We ran hybrid DFT (HSE06) on NaInO2 (sodium indate) (No. 166) and found that its volume per atom is 12.4 Å³ per atom. When Li2GeSiO5 (No. 8) is calculated with r2SCAN+rVV10, the volume per atom is 13.4 Å³ per atom. We ran r2SCAN+D4 on N3S3Cl3 (R3m) and found that its volume per atom is 21.7 Å³ per atom. When BaCu2As2 (I4/mmm) is calculated with DFT (PBEsol), the volume per atom is 19.8 Å³ per atom. We ran r2SCAN+rVV10 on Bi3Pt2 (No. 194) and found that its volume per atom is 24.6 Å³ per atom. We ran r2SCAN+rVV10 on Pt2PdIr2Li4 (No. 166) and found that its volume per atom is 13.5 Å³ per atom. When YCaSi4 (No. 164) is calculated with DFT (r2SCAN), the volume per atom is 20.2 Å³ per atom. When NbGaCl7 (No. 71) is calculated with r2SCAN+D4, the volume per atom is 28.3 Å³ per atom. When GaInNi3S2 (No. 166) is calculated with DFT (r2SCAN), the volume per atom is 15.3 Å³ per atom. We ran DFT (r2SCAN) on La2CeO5 (R-3m) and found that its volume per atom is 15.3 Å³ per atom. When SrBaNH (No. 160) is calculated with r2SCAN+rVV10, the volume per atom is 21.1 Å³ per atom. We ran DFT (r2SCAN) on SrHg2Tl (P4/mmm) and found that its volume per atom is 28.6 Å³ per atom. When CaBa2Cl6 (No. 71) is calculated with r2SCAN+rVV10, the volume per atom is 29.7 Å³ per atom. When Sr2InTaO6 (P21/c) is calculated with DFT (r2SCAN), the volume per atom is 13.4 Å³ per atom. As measured, Sr2InTaO6 (P21/c) has a volume of 13.35 Å³/atom (diffraction). We ran r2SCAN+D4 on beta-gallium oxyhydroxide and found that its volume per atom is 7.8 Å³ per atom. As measured, GaO(OH) (Pnma) has a volume of 8.19 Å³/atom (diffraction). When vacancy-ordered double perovskite cesium chloroplatinate is calculated with DFT (r2SCAN), the volume per atom is 30.7 Å³ per atom. When it is measured, the volume is 29.41 Å³/atom (diffraction). When TaRu2Ge (No. 12) is calculated with DFT (r2SCAN), the volume per atom is 14.7 Å³ per atom. When ordered Hg0.5Cd0.5TiO3 (No. 31) is calculated with DFT (r2SCAN), the volume per atom is 11.2 Å³ per atom. When RhBa (No. 63) is calculated with DFT (r2SCAN), the volume per atom is 30.5 Å³ per atom. We ran r2SCAN+rVV10 on defect chalcopyrite zinc aluminum telluride and found that its volume per atom is 30.4 Å³ per atom. We ran r2SCAN+rVV10 on Sc4AgC2I (P-6m2) and found that its volume per atom is 17.8 Å³ per atom. When Li6Cd5 (Ibam) is calculated with DFT (PBEsol), the volume per atom is 18.2 Å³ per atom. When BaN6 (barium azide) (No. 176) is calculated with DFT (PBEsol), the volume per atom is 24.0 Å³ per atom. We ran r2SCAN+rVV10 on ordered GaSn0.5Si0.5S3 (No. 1) and found that its volume per atom is 23.1 Å³ per atom.